6H-SiC: calculated and measured properties

Poisson's ratio: calculated: rev-vdW-DF2 0.162; GGA-PBEsol 0.171; PET-OMAD-S (machine-learned potential) 0.176; HSE 0.165; Tersoff (force field) 0.18; PBE+D3 0.167; MACE-MPA-0 (machine-learned potential) 0.203; revPBE 0.158; r²SCAN 0.157; GFN1-xTB (tight binding) 0.228 | lab: 0.17 (6H); 0.16 (α (mainly 6H), ceramic, hot-pressed, Al-based sintering aid, ultrasonic wave speeds); 0.169 (6H, 298 K, isotropic aggregate average from single-crystal elastic constants)
Static dielectric constant: calculated: r²SCAN 9.92; GGA-PBEsol 10.6; r²SCAN+D3(BJ) 9.881; HSE 9.7; GGA-PBE 10.49 | lab: 9.7 (6H); 10.2 (α, 6H); 9.6 (6H, 298 K); 9.66 (6H, 300 K)
Volume: calculated: rVV10 10.6 Å³/atom; PW91 10.64 Å³/atom; HSE 10.28 Å³/atom; MACE-MPA-0 (machine-learned potential) 10.57 Å³/atom; GFN1-xTB (tight binding) 11.29 Å³/atom; r²SCAN+rVV10 10.3 Å³/atom; PET-OMat-S+D3(BJ) (machine-learned potential) 10.27 Å³/atom; revPBE 10.68 Å³/atom; Vashishta (force field) 10.31 Å³/atom; SevenNet-0 (machine-learned potential) 10.5 Å³/atom; r²SCAN 10.32 Å³/atom; MEAM (force field) 10.35 Å³/atom; GGA-PBE 10.49 Å³/atom; DFT-LDA 10.22 Å³/atom | lab: 10.36 Å³/atom (6-layer polytype, diffraction)
Lattice constant c: calculated: r²SCAN 15.1 Å; HSE 15.07 Å; rVV10 15.24 Å; rev-vdW-DF2 15.16 Å; GGA-PBE 15.19 Å; GGA-PBEsol 15.12 Å; PBE+D3(BJ) 15.08 Å | lab: 15.1 Å (6H, 300 K); 15.11 Å (α, hexagonal, 300 K)
Young's modulus: calculated: MACE-MPA-0 (machine-learned potential) 388.6 GPa; GFN1-xTB (tight binding) 333.2 GPa; rev-vdW-DF2 435.8 GPa; r²SCAN 469 GPa; Tersoff (force field) 430 GPa; PBE+D3 437.8 GPa; PET-OMat-S (machine-learned potential) 429.3 GPa; GGA-PBE 431.6 GPa; GGA-PBEsol 436.8 GPa; PET-OMAD-S (machine-learned potential) 413.6 GPa; revPBE 432.2 GPa; HSE 468.9 GPa | lab: 453 GPa (α (mainly 6H), ceramic, hot-pressed, Al-based sintering aid, ultrasonic wave speeds)
Band gap: calculated: G₀W₀@r²SCAN, by G0W0, as the ionisation rates use it 3.26 eV; GW (G₀W₀@PBEsol) 2.87 eV; MS2 2.34 eV; mBJ 2.96 eV; PBE+D2 2.03 eV; PBE0 3.66 eV; DFT-LDA 1.97 eV; GW (G₀W₀@HSE06) 3.19 eV; MN12-L 2.54 eV; r²SCAN 2.39 eV; GW (G₀W₀@PBE) 2.87 eV; AM05 1.91 eV; GW (G₀W₀@r²SCAN) 3.09 eV; GGA-PBEsol 1.91 eV | lab: 3.0 eV (6H, UV-Vis-NIR transmission); 3.05 eV (6H, approximate); 2.86 eV (6H, 298 K, indirect); 2.9 eV (6H)